{"compound": "GeTi2C2Sn", "space_group": "P3m1, #156", "method": "LDA", "theoretical density [g/cm^3]": 5.419, "⟨dNN⟩ [Å]": 2.100, "a-axis lattice constant [Å]": 3.344, "lattice constant c [Å]": 9.842, "mean distance between the Ti site and its first-shell neighbors [Å]": 1.996}
{"compound": "Li2ZrTeO6", "space_group": "R3, #146", "method": "GGA-PBEsol", "E_form [eV per atom]": -2.14}
{"compound": "1T-SnSe2", "system": "+1.5% axial strain along [1-100] at fixed cross-section", "method": "PBE+D3(BJ)", "strain energy [meV atom⁻¹]": 1.629, "longitudinal stress in uniaxial tension (+) or compression (−) [GPa]": 1.497}
{"compound": "TiMo4", "space_group": "R-3m, #166", "system": "pressure: 6 GPa", "method": "GGA-PBE", "DOS within ~0.2 eV of EF [states/eV per atom]": 0.883}
{"compound": "ScInN2", "space_group": "R-3m, #166", "system": "+2% (0001) biaxial strain", "method": "GGA-PBEsol", "volume per atom [Å³ per atom]": 12.2}
{"compound": "PdRuSi", "space_group": "P-62m, #189", "system": "+2% equibiaxial strain in (0001), other strain components zero", "method": "GGA-PBE", "net magnetization [μ_B/atom]": 0.03}
{"compound": "γ-TiH", "space_group": "P42/mmc, #131", "system": "+1.2% (001) biaxial strain", "method": "r²SCAN", "DOS within ~0.2 eV of EF [states/eV per atom]": 0.494, "Fermi-surface average of vF [10⁵ m/s]": 2.785, "strain energy [meV atom⁻¹]": 1.526, "mean in-plane stress (negative in compression) [GPa]": 2.228}
{"compound": "La2ZrTiO7", "space_group": "Cmc21, #36", "method": "LDA", "remark": "doubtful: it includes the strain energy of another functional's geometry", "E_form [eV per atom]": -3.70}
{"compound": "HfWSi4", "space_group": "Cmmm, #65", "method": "GGA-PBE", "volume per atom [Å³ per atom]": 14.9}
{"compound": "Zn4GeSiO8", "space_group": "I-4", "method": "r²SCAN", "computed energy gap [eV]": 2.76}
{"compound": "LiBF4", "space_group": "P-43m, #215", "method": "PET-MAD-S 1.6 (machine-learned potential)", "incompressibility [GPa]": 44}
{"compound": "Hg5Se4Te", "space_group": "Imm2, #44", "method": "optB88-vdW", "remark": "without LO-TO splitting", "highest Γ-point phonon frequency [cm-1]": 164}
{"compound": "Pt5PdGe2Si", "space_group": "Amm2", "method": "r²SCAN", "computed energy gap [eV]": 0.00}
{"compound": "wurtzite GaSb", "space_group": "P63mc", "method": "SevenNet-l3i5+D3(BJ) (machine-learned potential)", "volume per atom [Å³ per atom]": 28.0}
{"compound": "Si5Ge3Sn2", "space_group": "R3m, #160", "system": "+0.75% (0001) biaxial strain", "method": "PET-OMat-S (machine-learned potential)", "volume per atom [Å³ per atom]": 24.5}
{"compound": "low quartz (SiO2)", "system": "-1% (0001) biaxial strain", "method": "non-SCC DFTB (tight binding)", "volume per atom [Å³ per atom]": 12.1, "expt.": "unstrained SiO2 (P3121): volume 12.56 Å³/atom (diffraction)"}
{"compound": "BC2N", "space_group": "Pmm2, #25", "system": "-1.5% (100) biaxial strain", "method": "SevenNet-0+D3(BJ) (machine-learned potential)", "min. optical phonon freq. at Γ (imag. as negative) [cm-1]": 643.7}
{"compound": "CdNiCl4", "space_group": "C2/m", "system": "-2.4% uniaxial strain along [010]", "method": "LDA", "largest on-site spin moment [μ_B]": 1.372, "strain energy [meV atom⁻¹]": 2.713, "longitudinal stress in uniaxial tension (+) or compression (−) [GPa]": -1.846}
{"compound": "Sr3ZnFe2O6", "space_group": "P4/mmm, #123", "method": "SevenNet-l3i5 (machine-learned potential)", "remark": "without LO-TO splitting", "highest Γ-point phonon frequency [cm-1]": 467}
{"compound": "Co3Cu", "space_group": "P-3m1, #164", "method": "MEAM (force field)", "C44 [GPa]": 58.66, "Poisson's ratio (Hill)": 0.323, "polycrystalline longitudinal sound velocity [km s⁻¹]": 5.671, "polycrystalline transverse sound velocity [km s⁻¹]": 2.899, "Debye temperature derived from elastic moduli [K]": 431.3}
{"compound": "Mo2SSe3", "system": "2D form, uniaxial strain of +3% parallel to the shortest primitive vector, no Poisson relaxation", "method": "GGA-PBEsol", "remark": "doubtful", "IP [eV]": 5.40}
{"compound": "α-Ti3C2Si", "system": "+1.6% (0001) biaxial strain", "method": "GGA-PBEsol", "DOS within ~0.4 eV of EF [states/eV per atom]": 0.306, "strain energy [meV atom⁻¹]": 7.490, "mean in-plane stress (negative in compression) [GPa]": 6.348}
{"compound": "ZrSSe", "system": "2D form", "method": "LDA", "computed energy gap [eV]": 0.49}
{"compound": "cubic BaZrO3", "space_group": "Pm-3m", "system": "+1.5% biaxial strain in the (001) plane", "method": "AM05", "strain energy [meV atom⁻¹]": 6.729, "mean in-plane stress (negative in compression) [GPa]": 4.851}